rhombohedral SrNb3O6 in R3m, rhombohedral; DFT (r2SCAN); density of states within about 0.2 eV of the Fermi energy: 0.407 states/eV per atom
WPb2 in P6222; LAK; density of states within about 0.2 eV of the Fermi energy: 0.513 states/eV per atom
hexagonal ordered Ta0.5Nb0.5C in P-6m2, hexagonal, biaxial ε∥ = -0.8%, (0001) plane; PET-OMat-S (machine-learned potential) (remark: without LO-TO splitting); ω_max(Γ): 666 cm⁻¹
cubic perovskite strontium stannate, +1% uniaxial deformation along [111]; PBE0@PBE; computed E_gap: 3.3 eV [lab value: unstrained SrSnO3 (Pnma): band gap = 4.0 eV (approximate value)]
RhAl4 in I4/m; MACE-MPA-0 (machine-learned potential); E_form: -0.4 eV/atom
monoclinic BaCuB2O5 in C2, monoclinic, biaxial ε∥ = +4.5%, (001) plane; SCAN; net magnetization: 0.1 μ_B/atom
monoclinic ordered Sc0.875In0.125N in P2/m, monoclinic, -1.2% uniaxial deformation along [001]; DFT-PBE; hole effective mass (harmonic mean over directions): 0.423 m₀; E_strain: 2.014 meV/atom; uniaxial stress (tension positive): -4.387 GPa
cubic perovskite calcium manganite, under an applied pressure of 2.5 GPa; WC; largest on-site spin moment: 2.300 Bohr magnetons [lab value: CaMnO3 (Pnma) at ambient pressure: ordered moment = 2.6 μB (for Mn)]
antiperovskite Sr3SnO in Pm-3m, cubic; DFT (LDA); computed E_gap: 0.0 eV
cubic Rb2BiNbO6 in Fm-3m, cubic; DFT-PBEsol; V/N: 14 A^3/atom
Mo3CrN4 in C2/m, +0.5% uniaxial strain along [0001]; DFT-PBEsol; V/N: 9 A^3/atom
rhombohedral Cd3InScO6 in R3m, rhombohedral; DFT-PBEsol; V/N: 15 A^3/atom
GaAsP2, freestanding sheet, uniaxial strain εxx = +1.5%, x ∥ shortest lattice vector; DFT-PBE; in-plane transverse strain: -0.337 %
orthorhombic Cs2TiCl4Br2 in Imm2, orthorhombic; HSEsol; computed E_gap: 2.8 eV
tetragonal Na2NiCoAs2 in P-4m2, tetragonal, biaxial ε∥ = -1.5%, (110) plane; DFT-PBE; net magnetization: 0.3 μ_B/atom
ZrPtS2Se2, freestanding sheet, uniaxial strain εxx = +3%, x ∥ shortest lattice vector; GFN1-xTB (tight binding); hole effective mass (harmonic mean over directions): 1.371 m₀; E_strain: 5.299 meV/atom; uniaxial membrane stress (negative in compression): 1.504 N/m